1. AgCd2GaS4 (Pmn2_1): DD-r2SCANH with spin-orbit coupling calculated band gap E_g 2.68 eV [experimental value: band gap 2.28 eV (single crystal, 297 K, optical absorption edge)]
2. CaSnSiO5 (C2/c): HSE heat of formation -2.59 eV per atom
3. HoTeI (Pmmn): HSE (remark: 4f levels left out) calculated band gap E_g 2.01 eV
4. Mg7CrTa16O48 (Fmmm), (010) facet: GGA-PBEsol E_surf 1.12 J m-2